{"compound": "Ba4Co2Sc2O11", "space_group": "Cm", "system": "pH: 7", "method": "a Pourbaix diagram (r2SCAN+U, with tabulated energies of ions and oxides)", "aqueous decomposition free energy ΔG_pbx at 1.23 V and pH 7 [eV/atom]": 0.37, "dissolved plus gaseous atom fraction on an O- and H-free basis (pH = 7, E = 1.23 V) [%]": 50, "Pilling–Bedworth ratio for the O-containing solids formed at pH 7 and 1.23 V": 0.4}
{"compound": "Sb2Te2Se", "space_group": "P2_1/m", "measured": "Sb2Te2Se (R-3m): band gap = 0.34 eV (296 K, optical transmission)", "method": "r2SCAN+rVV10", "calculated Eg [eV]": 0.5}
{"compound": "AcMoBO6", "space_group": "P2_1", "system": "gap: HSE06", "method": "the Bethe-Salpeter equation (on r2SCAN's bands)", "Eb^BSE (lowest singlet exciton) [eV]": 2.100, "singlet–triplet exchange splitting of the lowest exciton [meV]": 485.1}
{"compound": "Ga2O (gallium suboxide)", "space_group": "P-3m1", "method": "r2SCANh", "net spin moment [μ_B/atom]": 0.0}
{"compound": "RuTcI6", "space_group": "R3", "method": "r2SCAN+rVV10", "mass density [g/cm^3]": 5.99, "energy relative to competing phases [meV/atom]": -9, "E_coh per atom [eV/atom]": 2.95}
{"compound": "RbZnPO4 (rubidium zinc phosphate)", "space_group": "P2_1", "method": "DFT (r2SCAN)", "V/N [Å³/atom]": 15}
{"compound": "BeWO4 (beryllium tungstate)", "space_group": "F-43m", "method": "DFT (r2SCAN)", "mass density [g/cm^3]": 3.58, "energy relative to competing phases [meV/atom]": 45, "E_coh per atom [eV/atom]": 6.34}
{"compound": "ordered Cs0.75Li0.25Pb", "space_group": "Pmmn", "method": "hybrid DFT (HSE06)", "calculated Eg [eV]": 0.9}